Simulation summary

| Formula | Space group | Case | Theory | Remark | Result | experimental value |
|---|---|---|---|---|---|---|
| ZrTi5 | P-6m2 | under an applied pressure of 20 GPa | r²SCAN | - | computed band gap 0.00 eV | - |
| hexagonal diamond silicon | - | (0001) plane strained biaxially by +4.5%, remaining dimensions unchanged | optB86b-vdW | without LO-TO splitting | highest zone-center phonon 474 cm-1 | unstrained Si (4-layer polytype, P63/mmc): highest zone-centre phonon 516 cm⁻¹ (powder, Raman at room temperature) |
| Ba2TiSnO6 | Pmm2 | - | HSE06 | - | computed band gap 3.68 eV | - |
| Pt2Ni6GeSi7 | Pm | (001)-plane biaxial strain: -2% | SevenNet-0 (machine-learned potential) | - | energy relative to the unstrained cell 5.023 meV/atom; mean in-plane stress, positive in tension -3.071 GPa | - |
| cubic perovskite LAO | - | - | PBE | without LO-TO splitting | highest zone-center phonon 644 cm-1 | - |
| lanthanum scandate (LaScO3) | P3m1 | - | MACE-MPA-0 (machine-learned potential) | - | volume 14.3 Å³/atom | LaScO3 (Pnma): volume 13.31 Å³/atom (diffraction) |
| SiGe5N8 | Pm | - | HSE06@PBE | - | computed smallest direct gap 4.041 eV | - |
| OsSb2 | Pnnm | +2% uniaxial strain along [100], other dimensions held | PBEsol | without LO-TO splitting | highest zone-center phonon 227 cm-1 | - |
| Ba2ZrSnO6 | P4/mmm | - | PBEsol | - | lattice constant a 4.166 Å; lattice constant c 8.260 Å; density 6.726 g/cm³; mean distance to the nearest neighbour 2.238 Å; shortest distance from Sn to its first shell of neighbours 2.047 Å; longest distance from Sn to its first shell of neighbours 2.083 Å | - |
| indium monoselenide (InSe) | - | ultrathin sheet | PBEsol | - | computed band gap 1.64 eV | - |
| Zr2S2SeTe | - | ultrathin sheet, lattice fixed to that of Mo2S2SeTe | PBE | doubtful | work function 4.63 eV | - |
| Cu2ZnSnS3Se | P1 | uniaxial [010] strain of +2.4% | PBEsol | - | energy relative to the unstrained cell 1.780 meV/atom; uniaxial stress, positive in tension 1.234 GPa | - |